{"formula": "As1 B4 P1 Sb2", "sg": "R3m", "case": "+1% strain along [11-20], no Poisson relaxation", "xc": "PET-OMAD-S+D3(BJ) (machine-learned potential)", "remark": "without LO-TO splitting", "highest phonon wavenumber at q = 0 (without LO–TO splitting) [cm⁻¹]": 769}
{"formula": "Hf1 N4 Nb3", "sg": "Pmmm", "xc": "PBEsol", "remark": "without LO-TO splitting", "highest phonon wavenumber at q = 0 (without LO–TO splitting) [cm⁻¹]": 586}
{"formula": "C1 Ni1 Pt1 Y2", "sg": "P4/mmm", "xc": "HSE06", "remark": "without LO-TO splitting", "highest phonon wavenumber at q = 0 (without LO–TO splitting) [cm⁻¹]": 806}
{"formula": "PdGaIn4", "sg": "P4/mmm", "xc": "PBEsol", "remark": "without LO-TO splitting", "highest phonon wavenumber at q = 0 (without LO–TO splitting) [cm⁻¹]": 165}
{"formula": "Al1 C1 Nb2", "sg": "R-3m", "xc": "PET-OMat-S (machine-learned potential)", "remark": "without LO-TO splitting", "highest phonon wavenumber at q = 0 (without LO–TO splitting) [cm⁻¹]": 644}
{"formula": "Mo3 N4 W1", "sg": "P-6m2", "case": "+1.6% strain along [11-20], no Poisson relaxation", "xc": "PBEsol", "remark": "without LO-TO splitting", "highest phonon wavenumber at q = 0 (without LO–TO splitting) [cm⁻¹]": 581}
{"formula": "K2SrSnS4", "sg": "I-42m", "case": "-1.5% biaxial strain in the (001) plane", "xc": "r2SCAN+D3(BJ)", "remark": "without LO-TO splitting", "highest phonon wavenumber at q = 0 (without LO–TO splitting) [cm⁻¹]": 336}
{"formula": "calcium tungstate", "sg": "I4_1/amd", "xc": "r2SCAN", "remark": "without LO-TO splitting", "highest phonon wavenumber at q = 0 (without LO–TO splitting) [cm⁻¹]": 976, "experiment": "CaWO4 (I41/a): highest zone-centre phonon 911 cm⁻¹ (room-temperature Raman scattering)"}
{"formula": "InYSn2", "sg": "P4/mmm", "xc": "PBEsol", "remark": "without LO-TO splitting", "highest phonon wavenumber at q = 0 (without LO–TO splitting) [cm⁻¹]": 160}
{"formula": "Ir2 Nb1 O8 V1", "sg": "Immm", "xc": "PBEsol", "remark": "without LO-TO splitting", "highest phonon wavenumber at q = 0 (without LO–TO splitting) [cm⁻¹]": 764}
{"formula": "Ag1 Ni1 Ti1", "sg": "I4mm", "xc": "HSE12s", "remark": "without LO-TO splitting", "highest phonon wavenumber at q = 0 (without LO–TO splitting) [cm⁻¹]": 265}
{"formula": "Cs1 In1 S2", "sg": "I-4m2", "xc": "SG4", "remark": "without LO-TO splitting", "highest phonon wavenumber at q = 0 (without LO–TO splitting) [cm⁻¹]": 285}
{"formula": "MoSi2-type Ti2Pd", "case": "uniaxial strain ε = -2.25% along [100]", "xc": "LDA", "remark": "without LO-TO splitting", "highest phonon wavenumber at q = 0 (without LO–TO splitting) [cm⁻¹]": 323}
{"formula": "F1 Ru1 Se1", "sg": "P3m1", "xc": "r2SCAN+rVV10", "remark": "without LO-TO splitting", "highest phonon wavenumber at q = 0 (without LO–TO splitting) [cm⁻¹]": 366}
{"formula": "Br6 Ca2 K1 Na1", "sg": "R3", "xc": "PBEsol", "remark": "without LO-TO splitting", "highest phonon wavenumber at q = 0 (without LO–TO splitting) [cm⁻¹]": 203}
{"formula": "Al2 As1 In2 P3", "sg": "P-4m2", "case": "lattice parameters set to In2Ga2P3As values", "xc": "r2SCAN", "remark": "without LO-TO splitting", "highest phonon wavenumber at q = 0 (without LO–TO splitting) [cm⁻¹]": 424}
{"formula": "Ca1 La1 Se1 Te1", "sg": "R3m", "xc": "PBEsol", "remark": "without LO-TO splitting", "highest phonon wavenumber at q = 0 (without LO–TO splitting) [cm⁻¹]": 188}
{"formula": "InGaSe2Te", "sg": "Cm", "xc": "PET-OMat-S+D3(BJ) (machine-learned potential)", "remark": "without LO-TO splitting", "highest phonon wavenumber at q = 0 (without LO–TO splitting) [cm⁻¹]": 285}
{"formula": "Mg2 O4 Zr1", "sg": "Imma", "xc": "r2SCAN+D3(BJ)", "remark": "without LO-TO splitting", "highest phonon wavenumber at q = 0 (without LO–TO splitting) [cm⁻¹]": 680}
{"formula": "Sr2CaPd3Si6", "sg": "C2/m", "xc": "HSE06", "remark": "without LO-TO splitting", "highest phonon wavenumber at q = 0 (without LO–TO splitting) [cm⁻¹]": 342}
{"formula": "Al4 As3 Ga1 P2", "sg": "Imm2", "xc": "PBEsol", "remark": "without LO-TO splitting", "highest phonon wavenumber at q = 0 (without LO–TO splitting) [cm⁻¹]": 438}
{"formula": "Al1 In3 P3 Sb1", "sg": "Pmm2", "case": "lattice parameters set to In3AlAsP3 values", "xc": "MACE-MPA-0 (machine-learned potential)", "remark": "without LO-TO splitting", "highest phonon wavenumber at q = 0 (without LO–TO splitting) [cm⁻¹]": 418}
{"formula": "CaMg2Ag2", "sg": "I4/mmm", "case": "+2% biaxial strain in the (100) plane", "xc": "r2SCAN", "remark": "doubtful: the k-mesh, or the interpolation on it, may be too coarse; without LO-TO splitting", "highest phonon wavenumber at q = 0 (without LO–TO splitting) [cm⁻¹]": 281}
{"formula": "Co2 Cu1 Si2", "sg": "P4/mbm", "xc": "PBEsol", "remark": "without LO-TO splitting", "highest phonon wavenumber at q = 0 (without LO–TO splitting) [cm⁻¹]": 475}